At the GGA-PBEsol level, Ca3Au2Bi2 [Cmmm] shows a calculated band gap of 0.0 eV.

According to HSE, two-layer pseudowollastonite (monocalcium silicate) [C2/c] has a calculated band gap of 6.6 eV.

According to HSE, Ca2LaCuF8 [I4/mmm] has a calculated band gap of 4.0 eV.

According to HSE, NaCl·H2O [Pmma] has a calculated band gap of 6.5 eV.

At the HSE level, CaThNb2O8 [C2] shows a calculated band gap of 5.3 eV.

At the HSE level, Mg3WO6 [P21/c] shows a calculated band gap of 4.7 eV.

At the HSE level, Hg4ZnSe5 [R3m] (remark: without spin-orbit coupling) shows a calculated band gap of 0.1 eV.

At the HSE level, SnGeSe2 [Pmc21] shows a calculated band gap of 1.1 eV.

In the lab, Cu3NbSe4 (P-43m) shows a band gap of 2.13 eV (optical). According to HSE, sulvanite copper niobium selenide has a calculated band gap of 2.2 eV.

According to HSE, Ga4GeBi2Se [I-42m] has a calculated band gap of 0.0 eV.

According to r2SCAN+rVV10, CuNiS2 [P3m1] has a calculated band gap of 0.0 eV.

At the HSE level, YAlGeO5 [Pbam] shows a calculated band gap of 6.0 eV.

According to HSE, Ba2ZnO3 [C2/c] has a calculated band gap of 4.4 eV.

According to HSE, Ca6HfS8 [Fm-3m] has a calculated band gap of 3.3 eV.

According to HSE, CuIn2AsTe2 [I-4m2] has a calculated band gap of 0.6 eV.

At the HSE level, AgMgInTe3 [Cm] shows a calculated band gap of 1.2 eV.

At the r2SCAN+rVV10 level, Rb2NiP2 [Cmcm] shows a calculated band gap of 0.7 eV.

According to HSE, Ca3Lu4O9 [R3] has a calculated band gap of 5.4 eV.

At the G0W0 with spin-orbit coupling level, BaIn4Te7 [Pmn21] shows a calculated band gap of 1.7 eV.

According to r²SCAN, NdTeF [P4/nmm] (remark: 4f levels left out) has a calculated band gap of 0.9 eV.

According to r²SCAN, HfZrTi2P2 [Pmc21] has a calculated band gap of 0.0 eV.

According to HSE, CsNa2AsO4 [I-42m] has a calculated band gap of 5.2 eV.

According to HSE, thulium oxide iodide (TmOI) [P4/nmm] (remark: 4f levels left out) has a calculated band gap of 4.3 eV.

At the HSE level, Ag2HgGeTe2Se2 [C2] shows a calculated band gap of 0.6 eV.

At the HSE level, YbF2 [Fm-3m] shows a calculated band gap of 2.0 eV.

At the r²SCAN level, La3Pd2Al9 [Immm] shows a calculated band gap of 0.0 eV.

According to HSE, Cd3Se2S [Cc] has a calculated band gap of 1.6 eV.

According to HSE, Sr2TmTaO6 [P21/c] (remark: 4f levels left out) has a calculated band gap of 5.5 eV.

At the HSE06 with spin-orbit coupling level, SrIn2As2 [P63/mmc] shows a calculated band gap of 0.2 eV.

At the HSE06+D3 level, BiAsTe3 [R3m] (remark: without spin-orbit coupling) shows a calculated band gap of 0.5 eV.

According to HSE, Y3MoO6 [R-3] has a calculated band gap of 3.2 eV.

At the HSE level, Ag2BeGeO4 [Pc] shows a calculated band gap of 2.3 eV.